Computed values

GFN1-xTB (tight binding) gives open-framework Si (Si24) (space group Cmcm) (at 6 GPa) a hole mass (harmonic mean over directions) of 0.438 m_e. Measurements on Si (phase not stated) at ambient pressure find a hole mass of 0.16 m_e (lowest hole mass).
GFN1-xTB (tight binding) gives Ti4S5Se3 (space group P3m1) (P3m1 order with 25% unlike pairs) (remark: doubtful: it relaxed to a cell whose proportions differ from the given one's by over 8%) a density of states within about 0.4 eV of the Fermi level of 0.820 states/eV per atom.
rVV10 gives InGaSe2 (space group I222) (remark: doubtful: it includes the strain energy of another functional's geometry) a formation energy of -0.44 eV/atom.
DFT (LDA) gives SnMoSe4 (space group P-6m2) (remark: doubtful: it includes the strain energy of another functional's geometry) a formation energy of -0.29 eV/atom.
PET-OMat-S (machine-learned potential) gives Fe3CoMnNi (space group P4mm) (sheared by +3.6% between the [001] and [110] axes) an energy relative to the unstrained cell of 9.378 meV/atom and a shear stress of 5.440 GPa.
revPBE predicts that half-Heusler LiZnAs (space group F-43m) has an electron effective mass of 0.04 m_e.
MACE-MPA-0 (machine-learned potential) gives TiRuO3 (space group R3c) (-1% (0001) biaxial strain) an energy relative to the unstrained cell of 1.162 meV/atom and a mean in-plane stress, positive in tension of -1.748 GPa.
DFT-PBE gives HfZrTi2N4 (space group Fmmm) a density of states within about 0.4 eV of the Fermi level of 0.427 states/eV per atom and an energy relative to the I-4m2 order of 7.510 meV/atom.
DFT (r2SCAN) predicts that PbSi3C2Ge2 (space group P3m1) has a volume of 17.6 Å³/atom.
MACE-MPA-0 (machine-learned potential) predicts that In3V3N8 (space group Pm) has a volume of 14.9 Å³/atom.
DFT-PBEsol predicts that Hf2MoSi6 (space group I4/mmm) has a density of states within about 0.2 eV of the Fermi level of 0.365 states/eV per atom.
PET-OMat-S (machine-learned potential) predicts that Ti2Mo2VN5 (space group I4mm) has a formation energy of -1.00 eV/atom.
PET-OMat-S (machine-learned potential) predicts that SnSi3Ge4 (space group P-43m) has a lowest optical phonon at the zone centre (negative if imaginary) of 70.11 cm⁻¹.
PBE+D3(BJ) gives thenardite (Na2SO4) (space group Fddd) (remark: without LO-TO splitting) a highest zone-center phonon of 1092 cm-1. Experimentally, it has a highest zone-centre phonon of 1154 cm⁻¹ (thenardite, Raman spectroscopy).
PBE+U predicts that EuOs2Ga10 (space group Cmcm) has a formation energy of -0.22 eV/atom.
DFT (LDA) predicts that Sn2SSe (space group Pmm2) has a formation energy of -0.42 eV/atom.
PET-OMat-S (machine-learned potential) gives wurtzite MgO an elastic constant C44 of 57.90 GPa, a Poisson's ratio (Hill average) of 0.315, a longitudinal speed of sound in a polycrystal of 7.944 km/s, a transverse speed of sound in a polycrystal of 4.126 km/s and an elastic Debye temperature of 597.0 K. In the lab, MgO (Fm-3m) shows a Poisson's ratio of 0.18 (295 K, Voigt-Reuss-Hill average of measured elastic constants), a transverse speed of sound of 6.03 km/s (295 K, Voigt-Reuss-Hill average of measured elastic constants) and a Debye temperature of 950 K (calorimetric, from low-temperature heat capacity). In the lab, MgO (rock salt, Fm-3m) shows a longitudinal speed of sound of 9.707 km/s (300 K, Hill average from single-crystal constants, ultrasonic pulse).
DFT-PBEsol predicts that Ca2FeTaO6 (space group P4/mmm) (remark: doubtful: it includes the strain energy of another functional's geometry) has a formation energy of -2.61 eV/atom.
DFT (r2SCAN) gives Si2CGe (space group P3m1) (uniaxial strain ∥ [0001]: -3.6%, transverse dimensions constant) (remark: without LO-TO splitting) a highest zone-center phonon of 775 cm-1.
DFT-PBEsol gives IrMn (space group P4/mmm) (ε_[110] = +3%, uniaxial) (remark: doubtful) a largest spin moment on one atom of 1.098 μB.
DFT-PBE predicts that Nb3Co3B (space group Fd-3m) has a formation energy of -0.20 eV/atom.
MACE-MPA-0+D3(BJ) (machine-learned potential) gives SrHfO3 (space group Cmcm) a volume of 13.7 Å³/atom.
rVV10 gives Sc2Ge2Se2S3 (space group P3m1) (under biaxial strain of +1% in the (0001) plane, other dimensions fixed) an energy relative to the unstrained cell of 1.730 meV/atom and a mean in-plane stress, positive in tension of 1.284 GPa.
DFT-PBEsol gives pyrochlore La2Zr2O7 (ε_[111] = +0.5%, uniaxial) an electron effective mass of 0.97 m_e.
DFT-PBE gives InGa2AlO6 (space group R3) (+1% biaxial strain in the (0001) plane) a volume of 10.6 Å³/atom.
PET-MAD-S 1.6+D3(BJ) (machine-learned potential) predicts that InGa3S4 (space group P3m1) has a bulk modulus of 38 GPa.
DFT (LDA) predicts that gamma-P3N5 (-1.2% (001) biaxial strain) (remark: doubtful) has a hole mass (harmonic mean over directions) of 0.990 m_e.
PBEsol+D3(BJ) gives SrGaAl2Si (space group P-3m1) a formation energy of -0.22 eV/atom.
HSE06@PBE gives CdZnSn4O10 (space group Amm2) a computed band gap of 2.34 eV.
DFT-PBEsol gives KEuNi2As2 (space group P-3m1) (remark: doubtful) a density of states within about 0.2 eV of the Fermi level of 1.173 states/eV per atom and a spin polarisation near the Fermi level of 35.00 %.
DFT-PBE predicts that CdZnSSe (space group P3m1) (+1% (0001) biaxial strain) has a lattice constant a of 4.126 Å, a lattice constant c of 6.775 Å, a density of 4.802 g/cm³, a mean distance to the nearest neighbour of 2.493 Å, a shortest distance from Zn to its first shell of neighbours of 2.471 Å and a longest distance from Zn to its first shell of neighbours of 2.476 Å.
SevenNet-0 (machine-learned potential) gives InAlGa2N3P (space group Pm) a volume of 14.6 Å³/atom.